Calculated properties

According to r2SCAN+rVV10, Ba₂GeO₄ in Pnma has an atomic volume of 17 Å3/atom. According to N12, FePdPt₂ in P4/mmm (uniaxially strained by +0.75% along [110]) has an atomic volume of 14 Å3/atom. At the r2SCAN level, Ge₄RuP₄ in P1 shows an atomic volume of 18 Å3/atom. At the PBEsol level, Pb5SeTe4 in C2/m (+3% biaxial strain in the (010) plane) shows an atomic volume of 34 Å3/atom. According to r2SCAN+D3(BJ), ordered Zn₀.₅Cd₀.₅N₂F₂ in C2/m has an atomic volume of 15 Å3/atom. At the r2SCAN level, ordered K₀.₅Na₀.₅AlSi in P4mm shows an atomic volume of 23 Å3/atom. At the HSE06 level, NbVW₂ in Fm3̄m shows an atomic volume of 15 Å3/atom. According to PBEsol, Zn₅In₂S₈ in I4̄m2 has an atomic volume of 21 Å3/atom. At the r2SCAN level, Sc₂RhSn in P4/mmm shows an atomic volume of 20 Å3/atom. According to r2SCAN, Zr2Pt3Al in R-3m has an atomic volume of 17 Å3/atom. At the MACE-MPA-0 (machine-learned potential) level, Lu₂TiCo₃ in P2/m shows an atomic volume of 16 Å3/atom. According to PBE0, Sn6Si3Ge in R3m (at 4.5 GPa) has an atomic volume of 27 Å3/atom. At the MS0 level, Pb₄CdS₃Se₂ in I4mm shows an atomic volume of 27 Å3/atom. According to LDA, RbAuSeSO8 in P1 has an atomic volume of 14 Å3/atom. According to LDA, ScCu₄Al in F4̄3m has an atomic volume of 13 Å3/atom. At the r2SCAN+D3(BJ) level, NaAlVO₄ in I4̄ shows an atomic volume of 14 Å3/atom. According to PBEsol, Y₃Ir₂Cu in P4/mmm has an atomic volume of 20 Å3/atom. At the HSE06 level, SnGe₂Te₃ in Cm shows an atomic volume of 30 Å3/atom. According to PBEsol, TiVSi2C4 in Pm has an atomic volume of 11 Å3/atom. According to vdW-DF, Pb₃SnTe₄ in P4/mmm has an atomic volume of 38 Å3/atom. At the r2SCAN level, TiPdCuAu in I4̄m2 shows an atomic volume of 15 Å3/atom. At the PBEsol level, Cd2Hg2SeTe3 in P3m1 shows an atomic volume of 33 Å3/atom. According to PET-MAD-S 1.6 (machine-learned potential), MgLaCuAu in R3m has an atomic volume of 22 Å3/atom. According to mBEEF, BaGaPO in P3m1 has an atomic volume of 22 Å3/atom. According to r2SCAN, Rb₄HFBr₂ in P2/m has an atomic volume of 32 Å3/atom. At the MS-PBEl level, Pt₂CuAl₂ in P3m1 shows an atomic volume of 16 Å3/atom. At the PET-OMAD-S (machine-learned potential) level, ZrCuZn₂ in F4̄3m shows an atomic volume of 15 Å3/atom. At the PBEsol level, Y8Si5C in I-4 shows an atomic volume of 22 Å3/atom. At the PET-MAD-S 1.6 (machine-learned potential) level, ordered Ba₀.₅Sr₀.₅F in R3̄m shows an atomic volume of 28 Å3/atom. At the TPSS level, ordered Na₀.₅Li₀.₅Se in P6̄m2 shows an atomic volume of 23 Å3/atom. According to MS-PBEl, TiNb₃B₄ in Cm has an atomic volume of 11 Å3/atom. At the PET-OMat-S (machine-learned potential) level, FeCo₂Ga in Fm3̄m ((001) biaxial strain, ε = +2.4%) shows an atomic volume of 12 Å3/atom. Measurements on unstrained FeCo2Ga (Fm-3m) find a volume of 11.80 Å³/atom (diffraction).